Computed values

[DFT-HSE06] AlGaNP [R3m]: mean atomic volume = 15.5 A^3/atom
[SevenNet-l3i5+D3(BJ) (machine-learned potential)] cyclohexasulfur (S), pressure: 1 GPa (remark: doubtful: it relaxed to a cell whose proportions differ from the given one's by over 8%): mean atomic volume = 20.4 A^3/atom [observed: S (R-3) at ambient pressure: volume = 23.56 Å³/atom (183 K, diffraction)]
[PBEsol+D3] NaCl-type MgSe, uniaxial [111] strain of -1%: mean atomic volume = 19.7 A^3/atom
[DFT-HSE06] ScAl2N3 [P-6m2], -0.75% uniaxial strain along [1-100]: mean atomic volume = 11.0 A^3/atom
[DFT-PBEsol] MgPtSn [F-43m]: mean atomic volume = 20.6 A^3/atom
[r²SCAN-L] InGaN2 [P3m1], -3% uniaxial strain along [0001]: mean atomic volume = 13.4 A^3/atom
[SevenNet-0 (machine-learned potential)] CuIrTa [Imm2]: mean atomic volume = 14.8 A^3/atom
[DFT-r2SCAN] ordered Cs0.5K0.5BeBr3 [Cm], (100) biaxial strain, ε = +1.5%: mean atomic volume = 33.1 A^3/atom
[DFT-r2SCAN] delafossite CuScO2 [R-3m], (11-20) biaxial strain, ε = +1.5%: mean atomic volume = 12.9 A^3/atom [observed: unstrained CuScO2 (R-3m): volume = 12.75 Å³/atom (diffraction)]
[N12] AgCaAsO4 [Cmcm]: mean atomic volume = 13.7 A^3/atom
[PET-OMAD-S (machine-learned potential)] GaCsH4 [F-43m]: mean atomic volume = 19.1 A^3/atom
[DFT-r2SCAN] Al5In2Sb7 [R3m]: mean atomic volume = 31.0 A^3/atom
[DFT-PBEsol] Cu7AgO4 [C2/m]: mean atomic volume = 13.3 A^3/atom
[DFT-PBEsol] AuNi2MgN [P4/mmm]: mean atomic volume = 11.9 A^3/atom
[DFT-r2SCAN] BaO2 [C2/m]: mean atomic volume = 16.6 A^3/atom [observed: BaO2 (I4/mmm): volume = 16.52 Å³/atom (diffraction)]
[AM05] Al2NiAu2Zr3Mg [Amm2]: mean atomic volume = 17.7 A^3/atom
[SevenNet-0 (machine-learned potential)] Li4HgN2 [R-3m]: mean atomic volume = 11.8 A^3/atom
[PET-MAD-S 1.6 (machine-learned potential)] AgCa2LiI6 [R3]: mean atomic volume = 35.9 A^3/atom
[DFT-PBEsol] Ag2W [Immm]: mean atomic volume = 16.1 A^3/atom
[DFT-HSE06] ordered In0.25Ga0.25Al0.5N [Cm]: mean atomic volume = 11.8 A^3/atom
[AM05] FeV3 [Pm-3n], (001) biaxial strain, ε = -2.25%: mean atomic volume = 11.7 A^3/atom
[Stillinger-Weber (force field)] HgCd4STe4 [R3m]: mean atomic volume = 31.9 A^3/atom
[PET-OMat-S (machine-learned potential)] Heusler AlCu2Ti, (001) biaxial strain, ε = -1.6%: mean atomic volume = 13.5 A^3/atom [observed: unstrained AlCu2Ti (Fm-3m): volume = 13.66 Å³/atom (diffraction)]
[DFT (LDA)] hcp Ru [P6_3/mmc], uniaxial [0001] strain of +3%: mean atomic volume = 13.3 A^3/atom [observed: unstrained Ru (P63/mmc): volume = 13.57 Å³/atom (diffraction)]
[mBEEF] RuV2Ti [F-43m], pressure: 6 GPa: mean atomic volume = 13.3 A^3/atom
[DFT-PBEsol] CsSnGaF6 [P1], -3.6% uniaxial strain along [001]: mean atomic volume = 17.9 A^3/atom
[DFT-r2SCAN] IrNaCs2Cl6 [P-3m1]: mean atomic volume = 29.8 A^3/atom
[DFT-r2SCAN] PbCdAg2Se2Te2 [Fmm2]: mean atomic volume = 31.7 A^3/atom
[HSE06+D3(BJ)] In4Se3S [R3m], -1% biaxial strain in the (0001) plane: mean atomic volume = 27.0 A^3/atom
[DFT-r2SCAN] TiNbSi [I4/mmm]: mean atomic volume = 15.7 A^3/atom
[PET-MAD-S 1.6 (machine-learned potential)] Fr2PI3Br2 [Cm]: mean atomic volume = 44.8 A^3/atom
[DFT-HSE06] ZrZn2O4 [Imma]: mean atomic volume = 11.9 A^3/atom